Crystal  Space group  Functional  Remark  Formation energy [eV/atom]  lab value
monoclinic Mo1 Re1 S4  Pm, no. 6  PBE+D3(BJ)  -  -0.7  -
trigonal Al1 N3 Sc1 Y1  P3m1, no. 156  PET-MAD-S 1.6 (machine-learned potential)  -  -1.7  -
NiAg3In8  P422  DFT-PBEsol  doubtful: it includes the strain energy of another functional's geometry  0.0  -
rhombohedral ordered Hg0.4Zn0.6S0.8Se0.2  R3m, no. 160  PBE+D3(BJ)  doubtful: it includes the strain energy of another functional's geometry  -0.5  -
tetragonal N5 Sc4 Y1  I4/mmm, no. 139  DFT-PBEsol  -  -2.0  -
monoclinic C1 Li1 Na1 O3  C2/m, no. 12  DFT-PBE  doubtful: it includes the strain energy of another functional's geometry  -1.7  -
monoclinic MoTe2  -  PBE+D3(BJ)  -  -0.3  formation enthalpy = -84 kJ/mol (powder, 298.15 K, quoted from O'Hare and Hope)
FeB-type LaSi  -  PBE+D4  doubtful: it includes the strain energy of another functional's geometry  -0.8  formation enthalpy = -130 kJ/mol (298 K)